At the PET-OMat-S (machine-learned potential) level, Pt2CoPd (space group P4/mmm) (remark: without LO-TO splitting) shows an ω_max(Γ) of 209 cm-1. At the MEAM (force field) level, Pt5Fe (space group C2/m) shows a Voigt–Reuss–Hill shear modulus of 70.63 GPa, a Hill-averaged Young's modulus of 194.8 GPa, a Poisson's ratio (Voigt–Reuss–Hill average) of 0.379, a longitudinal wave velocity of the polycrystalline aggregate of 4.301 km/s, a polycrystalline transverse sound velocity of 1.896 km/s and a Debye temperature from elastic constants of 261.1 K. At the MS2 level, rock-salt HgO (8 GPa) shows a mean atomic volume of 14 Å3/atom. In experiments on HgO (Imm2) at ambient pressure, the volume is 16.13 Å³/atom (diffraction). At the DFT (r2SCAN) level, CaN6 (space group Fddd) ((100) in-plane biaxial strain of -1.2%) shows an average electron effective mass of 0.83 mₑ. According to DFT (r2SCAN), GaLu4Mg3 (space group P4/mmm) has a crystal density of 7.186 g/cm³, a mean NN distance of 3.139 Å, a lattice parameter a of 3.644 Å, a unit cell dimension c of 14.66 Å and a mean distance between the lutetium site and the 14 closest atoms of 3.372 Å. According to DFT-PBEsol, InAuSb (space group I4mm) has a mean atomic volume of 22 Å3/atom. According to mBEEF, C12H8N2Te4 (space group P-1) (remark: doubtful: it includes the strain energy of another functional's geometry) has a formation energy from the elements of 0.2 eV per atom. According to DFT (r2SCAN), La2Ba2O5 (space group P2_1/c) ((001) in-plane biaxial strain of -0.75%) (remark: doubtful) has an average electron effective mass of 1.80 mₑ. At the SevenNet-l3i5 (machine-learned potential) level, Ni2SrP2 (space group I4/mmm) shows a formation energy from the elements of -0.8 eV per atom. According to vdW-DF, Pb2Se3 (space group R-3c) (+1% biaxial strain in the (0001) plane, other dimensions held) has a density of electronic states g(E) within roughly 0.2 eV on either side of the Fermi level of 0.928 states/eV per atom. At the DFT (r2SCAN) level, Al4V2Y (space group I4/mmm) shows a mean atomic volume of 17 Å3/atom. According to DFT (r2SCAN), SnGe4Se5 (space group Immm) has a mean atomic volume of 23 Å3/atom. According to DFT (LDA), Ag3Cr (space group I4/mmm) has a total magnetic moment per atom of 0.0 μB per atom. According to PET-MAD-S 1.6 (machine-learned potential), InAu2Zr3 (space group P4/mmm) has a mean atomic volume of 20 Å3/atom. According to EAM (force field), Co3Ni (space group P4/nmm) has a C44 of 105.1 GPa, a Poisson's ratio (Voigt–Reuss–Hill average) of 0.333, a longitudinal wave velocity of the polycrystalline aggregate of 5.510 km/s, a polycrystalline transverse sound velocity of 2.757 km/s and a Debye temperature from elastic constants of 412.9 K. According to hybrid DFT (HSE06), CdCu2GeTe4 (space group I-42m) ((001) in-plane biaxial strain of +2.4%) has a calculated band-gap energy of 0.6 eV. At the DFT (r2SCAN) level, W2B (space group I4/mcm) (-2.25% [001] uniaxial strain, lateral dimensions fixed) shows a mean NN distance of 2.356 Å, a d_min(B–first shell) of 2.327 Å and a d_max from B to its first coordination shell of 2.370 Å. According to DFT-PBEsol, TiNi3 (space group R-3m) has a calculated band-gap energy of 0.0 eV. At the SCAN+rVV10 level, Cd5SSeTe3 (space group R3m) (remark: doubtful: it includes the strain energy of another functional's geometry) shows a formation energy from the elements of -0.5 eV per atom. According to HSEsol, MnCo2Tl3 (space group P4/mmm) has a total magnetic moment per atom of 1.4 μB per atom. At the PET-OMat-S (machine-learned potential) level, VNbZnO6 (space group Cm) (+2% strain applied along the [100] axis) shows a mean atomic volume of 12 Å3/atom. According to hybrid DFT (HSE06), PdIn (space group Pm-3m) (-1.5% biaxial strain in the (111) plane) has a density of electronic states g(E) within roughly 0.2 eV on either side of the Fermi level of 0.249 states/eV per atom, a mean Fermi velocity ⟨v_F⟩ of 14.29 10⁵ m/s, a strain-induced change in total energy of 2.976 meV atom⁻¹ and an average in-plane stress (tensile positive) of -2.259 GPa. According to HSE06+D3, C2N2 (space group Pbca) (0.5 GPa) has a calculated band-gap energy of 6.1 eV. According to DFT (r2SCAN), L12 Fe3Ge (FM configuration) has a density of electronic states g(E) within roughly 0.2 eV on either side of the Fermi level of 0.401 states/eV per atom, a mean Fermi velocity ⟨v_F⟩ of 5.175 10⁵ m/s, a DOS spin polarization near E_F of 11.14 % and a largest single-site spin moment (m_max) of 2.693 Bohr magnetons. Experimentally, Fe3Ge (Pm-3m) has an ordered moment of 2.2 μB (for Fe, by magnetisation measurements). According to SCAN+rVV10, Au3Nb4 (space group P6/mmm) has a density of electronic states g(E) within roughly 0.2 eV on either side of the Fermi level of 0.873 states/eV per atom. According to rSCAN, CuAlS2 (space group Cm) (remark: doubtful: it includes the strain energy of another functional's geometry) has a relative energy E_rel (reference: I-42d ordering) of 122.3 meV atom⁻¹. According to r²SCAN+D3(BJ), C26H26S2 (space group P-1) (2 GPa) (remark: without LO-TO splitting) has an ω_max(Γ) of 3230 cm-1. At the PET-OMAD-S (machine-learned potential) level, YZr2Au3 (space group P4/mmm) shows a Voigt–Reuss–Hill shear modulus of 15.43 GPa, a Hill-averaged Young's modulus of 44.27 GPa, a C11 of 120.3 GPa, a C12 of 117.2 GPa, a C13 of 105.1 GPa and a C33 of 126.4 GPa. At the hybrid DFT (HSE06) level, Sr2LuNbO6 (space group C2/m) (on the lattice of Sr2LaNbO6) shows a calculated direct gap E_g,dir of 4.707 eV. According to hybrid DFT (HSE06), TlSrO6Cl (space group P312) has a unit cell dimension c of 5.101 Å. At the HSEsol level, Ruddlesden-Popper Ba2ZrO4 (space group I4/mmm) (+2% uniaxial strain along [001]) shows a calculated band-gap energy of 4.6 eV. At the PET-OMat-S (machine-learned potential) level, CrMnSi2 (space group P2_1) shows a formation energy from the elements of -0.4 eV per atom.